Mn2GeI6 (space group P-31m) / r2SCAN+U+rVV10 / crystallographic density Dx 5.04 g/cm3 / energy relative to competing phases 0 meV per atom
K3GaF6 (space group Fm-3m) / HSE / computed band gap Eg 8.41 eV
MgCN2 (space group R-3m) / the RPA on formation and cohesion (on r2SCAN's orbitals) / random-phase-approximation (RPA) formation energy -0.67 eV/atom / RPA atomization energy per atom 5.17 eV/atom [observed: formation enthalpy = -60.3 kcal/mol (298 K)]
Y3Ni intermetallic (space group Pnma), (0 1 0) slab / r²SCAN / WF 2.91 eV
wurtzite HgSe(11-20) surface / GGA-PBEsol / surface energy γ 0.17 J/m2
hafnium telluride (Hf5Te4) (space group I4/m) / r²SCAN / heat of formation -0.72 eV/atom
Ta7Fe6 intermetallic (space group R-3m), (11-20) slab / r²SCAN / surface energy γ 2.89 J/m2
MoFeLaCaO6 (space group Pc) / r2SCAN+U / maximum local magnetic moment 3.94 μB / spontaneous magnetization 0.29 T / energy advantage of parallel spin alignment over the best alternative arrangement -102 meV per magnetic atom
Cr5Ga intermetallic (space group Cmmm), (1 0 0) slab / r²SCAN / WF 4.65 eV
α-VSr2O4 / r2SCAN+U / shear modulus of elasticity 74 GPa / Young's modulus E 186 GPa
Cu2LiSbS4 (space group I-4) / r2SCAN+rVV10 / heat of formation -0.53 eV/atom
hafnium niobium carbide (Hf3NbC4) (space group R-3m) / r²SCAN / heat of formation -0.99 eV/atom
Ta2NdO6F(1 1 0) surface (space group Imma) / r²SCAN / surface energy γ 0.97 J/m2
Nb3H2 (space group C2/m) / r²SCAN / relative mass loss Δm/m0 for the first H2 release step 0.72 %
hafnium titanium carbide (Hf4TiC5) (space group R-3m) / r²SCAN / volume per atom 12.0 A^3/atom
Rh3Ru2FeSc2B2(2 3 0) surface (space group Pbam) / r²SCAN / surface energy γ 2.55 J/m2
monoclinic Cu2GeS3 / r2SCAN+rVV10 / computed band gap Eg 0.46 eV [observed: band gap = 1.59 eV (exciton photoluminescence)]
orthorhombic BiSbSe3 (space group Pnma) / r2SCAN+rVV10 / heat of formation -0.36 eV/atom
Na3SbO4 (space group P2/c) / HSE / computed smallest direct band-gap energy Eg,dir 4.14 eV
Co8Zn intermetallic (space group I4/mmm) / r²SCAN / heat of formation 0.02 eV/atom
hafnium zirconium carbide (HfZr2C2) (space group C2/c), (1 1 -1) slab / r²SCAN / surface energy γ 2.13 J/m2
Ag3AsSe4(1 0 0) surface (space group Pmn21) / r²SCAN (remark: may be polar) / surface energy γ 0.31 J/m2
CrBrCl2 (space group C2/m) / the RPA on the spins' coupling (on r2SCAN+U's orbitals) (remark: too small to rank the orders) / energy of antiparallel relative to parallel spins in the random phase approximation 0.0 meV per magnetic atom
Gd2O2Te (space group I4/mmm) / HSE / computed smallest direct band-gap energy Eg,dir 2.33 eV
hexagonal InGaO3 (space group P63/mmc) / r²SCAN / crystallographic density Dx 6.71 g/cm3 / cohesive energy per atom 4.72 eV/atom
silver magnesium gallium telluride (AgMg2GaTe4) (space group I-42m) / r²SCAN / total magnetic moment per atom 0.00 μB/atom
InOF (space group Fddd) / derived from DFT (r2SCAN) / band gap of the r2SCAN starting point for G0W0 2.14 eV
lithium iron gallium oxide (Li4Fe3GaO8) (space group R-3m) / r2SCAN+U / crystallographic density Dx 4.50 g/cm3 / energy relative to competing phases 35 meV per atom
scandium titanium nitride (ScTi5N6) (space group C2/m), (1 3 1) slab / r²SCAN / WF 2.55 eV
In2GeI8(1 0 0) surface (space group C2/m) / r2SCAN+rVV10 / surface energy γ 0.14 J/m2
Ba2HBr2F (space group P4/nmm) / AFQMC on cohesion (with the RPA's size correction) / E_coh (AFQMC) 4.182 eV/atom / correlation fraction of the cohesive energy (E_coh^corr/E_coh) 24 %
GaTi2N MAX phase / r²SCAN / crystallographic density Dx 5.78 g/cm3 / energy relative to competing phases -41 meV per atom / cohesive energy per atom 5.57 eV/atom / total DOS at the Fermi energy 0.41 per eV per atom [observed: density = 5.73 g/cm³ (hexagonal, calculated from lattice parameters)]